DFT results

| compound | symmetry | system | theory | calculated E_g [eV] | experiment |
|---|---|---|---|---|---|
| SnSi3O8 | P3m1, no. 156 | - | HSE12s | 5.6 | - |
| InGaAl3P5 | Imm2, no. 44 | (1 0 0) facet, 7.8 Å thick | sX-LDA | 1.6 | - |
| TaRh | P4/mmm, no. 123 | (1 0 1) facet, 4.6 Å thick | HSE06 | 0.0 | bulk TaRh (phase not stated): band gap = 0 eV (a metal, no gap) |
| zircon-type CeSiO4 | - | - | PBEsol | 1.6 | - |
| Sc4FeCo3 | I4/mmm, no. 139 | (1 0 0) facet, 8.7 Å thick | HSE06 | 0.0 | - |
| LaGaSe2 | Pmc21 | (110) surface, 10.2 Å film | HSE06 | 1.3 | - |
| Fe3Ir | - | thin film exposing the (100) face, thickness ≈ 8 Å, indexed as {0001} in the underlying hexagonal cell, Co substituted for the outermost Fe | HISS | 0.0 | - |
| SrLa2 | - | thin film exposing the (110) face, thickness ~8 Å, Ba replacing the outermost Sr atoms | HSE06 | 0.0 | - |
| Pd2Ga2Cd | P-3m1 | - | r2SCAN | 0.0 | - |
| FeCo2Pd3 | Cm, no. 8 | - | r2SCAN | 0.0 | - |
| NbRu3 | P6_3/mmc, no. 194 | (0001) facet, 8.7 Å thick | PBEsol | 0.0 | bulk NbRu3 (phase not stated): band gap = 0 eV (a metal, no gap) |
| RhNiP | P-62m, no. 189 | (10-10) facet, 15.3 Å thick | HSE06 | 0.0 | - |
| BaCuAlSi2 | I-4m2, no. 119 | - | r2SCAN | 0.0 | - |
| Zr2Ir6B | Fm-3m, no. 225 | - | r2SCAN | 0.0 | - |
| Nb2Pd | Fmmm, no. 69 | (1 0 0) facet, 5.4 Å thick | PBEsol | 0.0 | - |
| Ti3Te2 | I4/mmm, no. 139 | freestanding sheet, 1-layer | LDA | 0.0 | - |
| Ca3Mg5C16 | Fmmm, no. 69 | - | HSE06 | 3.3 | - |
| Mg5Cu4Zn | P4/mmm, no. 123 | (1 1 0) facet, 8.8 Å thick | optPBE-vdW | 0.0 | - |
| Nb3MoRu | Cmcm, no. 63 | (1 1 0) facet, 8.7 Å thick | HSE06 | 0.0 | - |
| Y2OsNiSi4 | Pm, no. 6 | - | HSEsol | 0.0 | - |
| Hf2SSe3 | Pmn2_1, no. 31 | freestanding sheet, 2 layers thick | HSE06+D3 | 1.3 | bulk Hf2SSe3 (alloy, P-3m1): band gap = 1.35 eV (300 K, optical absorption edge) |
| Ru3Co3Rh2 | Pmm2, no. 25 | - | BEEF-vdW | 0.0 | - |
| Sr5N2Se2 | C2/m, no. 12 | - | HSEsol | 1.5 | - |
| Sc8Si | I4/mmm, no. 139 | - | HSE06 | 0.0 | - |